Formula & Space group & System & Method & Remark & Result & expt. \\
\hline
CaMg2Pd & Cmcm & - & r2SCAN meta-GGA & - & density 3.51 g/cc; formation energy with respect to competing phases -10 meV/atom; atomisation energy per atom 2.88 eV per atom; N(E_F) 0.54 per eV per atom & - \\
InGeSe₃ & R3̄ & - & GW (G0W0 from HSE06) & - & computed energy gap 1.74 eV & - \\
γ-Nb₅Si₃ & - & - & r2SCAN meta-GGA & - & E_form -0.63 eV per atom & Nb5Si3 (I4/mcm): formation enthalpy -516 kJ/mol (give or take 0.025, at 298 K) \\
MgCrVO4 & Imma & start: r²SCAN & DFT (r2SCAN) & - & energy gap E_g of the r²SCAN calculation used as input to G₀W₀ 0.58 eV & - \\
manganese cobalt gallium germanide (Mn₂Co₄GaGe) & R3̄m & - & PBEsol+DMFT at 600 K with a fixed double counting, paramagnetic & - & gap in the paramagnetic DMFT spectral function 0.0 eV; largest DMFT instantaneous local moment m_inst along the spin quantisation axis 3.56 Bohr magnetons; maximum persistent local magnetic moment along one axis in the paramagnetic state (DMFT) 3.37 Bohr magnetons & - \\
barium magnesium hydride (Ba₂Mg₃H₁₀) & C2/m & - & the RPA on a reaction (on r2SCAN's orbitals, with some energies from r2SCAN) & with the correction of another form of a product & mean ΔE_RPA for complete H₂ loss 1.31 eV per molecule & - \\
LiZnP & F-43m & - & r2SCAN meta-GGA & - & incompressibility 72 GPa & - \\
MnAl₃ intermetallic & I4/mmm & no spin & r2SCAN meta-GGA & - & E_form -0.01 eV per atom & MnAl3 (phase not stated): formation enthalpy -15.3 kcal/mol (298 K) \\